HSE06@PBE gives schuetteite (Hg₃SO₆) [P3₁21, trigonal] (+2.4% biaxial strain in the (0001) plane) a calculated direct band gap of 1.880 eV.
DFT (PBEsol) gives rhombohedral ordered Cd₀.₂₅Hg₀.₂₅Zn₀.₅Te [R3m, rhombohedral] (+1.5% biaxial strain in the (0001) plane) an elastic strain energy of 3.296 meV per atom and a ⟨σ∥⟩ (tension positive) of 1.180 GPa.
PBEsol+D3 predicts that trigonal arsenic monoselenide (AsSe) [P3̄m1, trigonal] has a cell volume per atom of 22.0 A^3/atom. As measured, AsSe (P21/c) has a volume of 26.63 Å³/atom (diffraction).
optB88-vdW predicts that rhombohedral As1 Cd1 Ge1 P1 [R3m, rhombohedral] (+4.5% shear strain between [11-20] and [0001]) has a mean density of states in a window of roughly ±0.2 eV centred on EF of 0.210 states/eV per atom, an elastic strain energy of 3.001 meV per atom and a τ_shear of 0.813 GPa.
DFT (PBE) predicts that hexagonal ordered CuS₀.₅Se₀.₅ [P6̄m2, hexagonal] (at 9 GPa) has a cell volume per atom of 17.3 A^3/atom.
r2SCAN meta-GGA gives monoclinic Cd1 O7 V2 Zn1 [C2, monoclinic] (C2 order with 100% unlike pairs) a calculated energy band gap of 2.70 eV.
DFT (PBEsol) predicts that monoclinic Li1 Mn3 Na1 O6 [C2, monoclinic] (+1% uniaxial strain along [100]) has a cell volume per atom of 10.5 A^3/atom.
PBE+D3(BJ) predicts that monoclinic ordered TiS₁.₇₅Te₀.₂₅ [Pm, monoclinic] (+2% biaxial strain in the (001) plane) has a lattice parameter a of 5.926 Å, a length of lattice vector b of 3.359 Å, a length of lattice vector c of 11.92 Å, a ρ_calc of 3.804 g/cm3, an average nearest-neighbor distance of 2.432 Å and a shortest bond length from Ti to its first coordination sphere of 2.352 Å.